Calculated properties

At the rVV10 level, C4H20B4Cl2N2O6 in P-1, triclinic (+2.4% [010] uniaxial strain) shows a volume of 9.4 Å³/atom.
According to DFT-PBEsol, Ba2HgSbBi in Cmc21, orthorhombic (+0.75% equibiaxial strain in (001)) has a volume of 37.4 Å³/atom.
At the PBE+U level, Co2TlO3 in P-1, triclinic shows a volume of 20.6 Å³/atom.
At the PET-OMat-S (machine-learned potential) level, Ga2SnTe in I-42d, tetragonal (-1.5% [100] uniaxial strain) shows a volume of 31.3 Å³/atom.
At the PET-OMat-S (machine-learned potential) level, TiRhPtCu in Pmmm, orthorhombic (P = 4.5 GPa) shows a volume of 13.8 Å³/atom.
At the rMS-RPBEl level, Y3Ta2N5O2 in I4/mmm (at 10 GPa) shows a volume of 12.9 Å³/atom.
At the N12 level, Ti3Pt in Cmcm shows a volume of 16.3 Å³/atom. In experiments on Ti3Pt (Pm-3n), the volume is 15.91 Å³/atom (diffraction).
At the PBEsol+D3 level, C22H14N2 in P21/c, monoclinic (P = 1 GPa) shows a volume of 8.2 Å³/atom. When C22H14N2 (P21/c) at ambient pressure is measured, the volume is 9.59 Å³/atom (293 K, diffraction).
At the DFT-r2SCAN level, FeAlGe in I4mm, tetragonal shows a volume of 13.0 Å³/atom.
According to DFT-PBEsol, CrAl in Fd-3m, cubic (+1.5% equibiaxial strain in (110)) has a volume of 12.9 Å³/atom.
At the MACE-MPA-0 (machine-learned potential) level, Sr2RhMnN in P4/mmm, tetragonal shows a volume of 23.1 Å³/atom.
According to MACE-MPA-0 (machine-learned potential), Ca2Au2AsSb in P3m1, trigonal (+1% equibiaxial strain in (0001)) has a volume of 24.3 Å³/atom.
According to PET-OMat-S (machine-learned potential), Au3TaSe4 in P-43m, cubic has a volume of 29.9 Å³/atom.
According to rev-vdW-DF2, BiSbS4 in P1 (P1 order with 50% unlike pairs) has a volume of 23.6 Å³/atom.
According to DFT-PBEsol, BaSmFe2O5 in P4/mmm, tetragonal has a volume of 12.2 Å³/atom.
At the SevenNet-0 (machine-learned potential) level, Ni5Li2Sn in I4/mmm, tetragonal (remark: doubtful: it relaxed to a cell whose proportions differ from the given one's by over 8%) shows a volume of 11.9 Å³/atom.
According to DFT-PBEsol, RbMgCrCl6 in P312, trigonal (FM) has a volume of 27.6 Å³/atom.
According to r²SCAN+D3(BJ), Mo2Re2S7Se in P3m1, trigonal (P = 0.5 GPa) has a volume of 18.0 Å³/atom.
At the DFT-r2SCAN level, D019 Ti3Sn in P63/mmc, hexagonal shows a volume of 17.9 Å³/atom.
According to optB88-vdW, Hg2Zn5Se2Te5 in R3m, rhombohedral has a volume of 30.1 Å³/atom.
According to HSE12s, YCuS2 in C2/m, monoclinic has a volume of 21.0 Å³/atom. Experimentally, YCuS2 (Pnma) has a volume of 21.06 Å³/atom (diffraction).
According to r²SCAN+D3(BJ), C14H10Br4FeS9 in P-1, triclinic has a volume of 15.8 Å³/atom. When C14H10Br4FeS9 (P-1) is measured, the volume is 16.32 Å³/atom (296 K, diffraction).
According to DFT-HSE06, ordered Ge6.5Si0.5C in Cm, monoclinic (-2% [001] uniaxial strain) has a volume of 19.3 Å³/atom.
According to PET-OMAD-S (machine-learned potential), Mg3In2Ga3 in Immm has a volume of 20.3 Å³/atom.